Simulation summary

Task: estimate the SevenNet-l3i5 (machine-learned potential) result for CaAl2Si2 [P-3m1].
Answer: volume 21.2 Å^3/atom
As measured, it has a volume of 21.11 Å³/atom (diffraction).

Task: estimate the PBE+D3(BJ) result for rocksalt AlAs.
Answer: volume 17.9 Å^3/atom
In the lab, AlAs (F-43m) shows a volume of 22.67 Å³/atom (diffraction).

Q: What does SevenNet-0 (machine-learned potential) give for PbTi2SnO6 [P4/mmm] (under 9 GPa pressure)?
A: The volume is 11.8 Å^3/atom.

Q: What does MACE-MPA-0 (machine-learned potential) give for SnPbS2 [R-3m]?
A: The volume is 26.2 Å^3/atom.

Q: What does DFT-LDA give for V6AsN2 [P312]?
A: The volume is 11.8 Å^3/atom.

Q: What does DFT (PBEsol) give for CsRbGe2I6 [P4/mmm] (under 2 GPa pressure)?
A: The volume is 37.0 Å^3/atom.

Task: estimate the MACE-MPA-0 (machine-learned potential) result for Pb2NbRuO6 [P4/mmm] (-1.5% biaxial strain in the (001) plane).
Answer: volume 13.3 Å^3/atom

Task: estimate the DFT (PBE) result for Ge7Si5 [P3m1].
Answer: volume 22.4 Å^3/atom